Calculated properties

HfZr3N2 (space group No. 38), C_N (next to 1 Hf and 5 Zr), 1-in-8 replacement by DFT-PBEsol → density of states within about 0.4 eV of the Fermi energy 0.519 states/eV per atom
HfTiS3Se (space group Cm), Te substituting for S (site 6 of 6), 1 in 18 by HSE06+D3(BJ) (remark: doubtful: it includes the strain energy of another functional's geometry) → substitution energy E_sub 1.30 eV
TaWSe4 (space group No. 187), Sb_W, 1-in-4 replacement by rev-vdW-DF2 → density of states within about 0.4 eV of the Fermi energy 0.524 states/eV per atom
HfZrS2Se2 (space group No. 12) by r2SCAN+rVV10 → volume 24.2 Å^3/atom
IrNi3CuAl5 (space group No. 99) by HISS → density of states within about 0.2 eV of the Fermi energy 0.225 states/eV per atom
Sb2AsS2 (space group No. 12), Au_Sb (3-fold site), 1-in-12 replacement by r2SCAN+rVV10 → substitution energy E_sub 1.67 eV
Ga4S4TeSe (space group No. 44) by DFT-HSE06 → calculated energy band gap 3.08 eV
Mg2PtGaO6 (space group No. 146), Ge_Ga, 1-in-4 replacement by DFT-PBEsol → density of states within about 0.4 eV of the Fermi energy 0.391 states/eV per atom
MgNi2AuN (space group No. 123), As_N, 25% As doping by DFT-PBEsol → density of states within about 0.4 eV of the Fermi energy 0.547 states/eV per atom
hexagonal iron monogermanide (space group No. 191), (10-11) slab, d_slab = 10.6 Å by DFT-HSE06 → calculated energy band gap 0.00 eV [experiment: bulk FeGe (hexagonal kagome (CoSn type), P6/mmm): band gap = 0 eV (metallic, no gap)]
Mn2FeCo5B4 (space group No. 8), V_Co^0 (site 2 of 5), periodic cell with 36 atoms by DFT-PBEsol → density of states within about 0.4 eV of the Fermi energy 0.926 states/eV per atom, spin polarization P close to the Fermi level -13.26 %, total spin magnetic moment of the cell 27.32 Bohr magnetons, highest spin moment of any atom 2.046 Bohr magnetons
Hf4Bi5Sb3 (space group No. 42) by DFT-PBEsol → E_f -0.21 eV atom⁻¹